First-principles data

| Crystal | Space group | Method | Remark | Result | experimental value |
|---|---|---|---|---|---|
| ScGe2 | Cmcm, no. 63 | r²SCAN | - | hyperbolic window width ΔE 0.00 eV; C* (CIE L*C*h) 4; L* value 78; colour coordinate a* 4; yellowness (b*) 1; lowest plasma energy Ep over electric-field directions 4.25 eV | - |
| KAgZrTe3 | Cmcm | r²SCAN | - | G 16 GPa; Young modulus 40 GPa | - |
| CrRu3 | P63/mmc, no. 194 | PBEsol | - | G 180 GPa; Young modulus 455 GPa | - |
| NbFe2B4 | Immm, no. 71 | r²SCAN | - | bulk modulus B0 243 GPa | - |
| Sm2Cu2Cd | P4/mbm, no. 127 | r²SCAN | - | hyperbolic window width ΔE 0.00 eV; C* (CIE L*C*h) 8; L* value 76; colour coordinate a* -1; yellowness (b*) 8; lowest plasma energy Ep over electric-field directions 3.84 eV | - |
| Ba2ReO5 | Pnma, no. 62 | r²SCAN | - | density 7.38 g/cc; energy above the convex hull of competing phases 0 meV atom⁻¹; cohesive energy per atom 5.81 eV/atom | - |
| Na9ScMo6O24(02-21) surface | R-3, no. 148 | r²SCAN | - | E_surf 0.44 J/m² | - |
| Pd5Te6 | C2/m, no. 12 | r²SCAN | - | ratio of the two largest principal plasma energies (smaller/larger) 0.95; total solar absorptance of a smooth, flat surface 22 %; light transmittance τv of a layer of thickness 10 nm under daylight illumination 40 %; plasmonic figure of merit −ε′/ε″ at 633 nm 1.89; optical reflectance for 633 nm light 81 %; polarised reflectance contrast ΔR at 633 nm 4 points | - |
| KInTe2 | I4/mcm | r²SCAN | - | net magnetic moment μ 0.00 μB per atom | - |
| TiNbN2 | P4/mmm, no. 123 | r2SCAN, from the optical spectrum | - | ωp,intra 9.17 eV | Ti0.5Nb0.5N (alloy, Fm-3m): plasma energy = 8.57 eV (film, ellipsometry) |
| PtPb2 | I4/mcm, no. 140 | r²SCAN | - | bulk modulus B0 83 GPa | - |
| Sn2Sb2Se5 | P-3m1, no. 164 | r2SCAN+rVV10 | - | density 5.98 g/cc; energy above the convex hull of competing phases 30 meV atom⁻¹; cohesive energy per atom 3.24 eV/atom | - |
| Cs2TeO4 | Pnma, no. 62 | Meep, on r2SCAN+rVV10 with the gap of HSE06 | - | zone efficiency of a planar lens at 532 nm 13.6 % | - |
| W2O5 | Cmmm, no. 65 | r2SCANh | the magnetic order is undecided | maximum on-site magnetic moment 0.21 μ_B; saturation magnetization 0.00 T; energy change from FM to the most stable non-FM ordering -8 meV per magnetic atom | - |
| Li4Ni3Ti3Sb2O16 | Cm, no. 8 | r2SCAN+U | - | G 72 GPa; Young modulus 185 GPa | - |
| FeCo | R-3m | r²SCAN | - | heat of formation 0.01 eV/atom | - |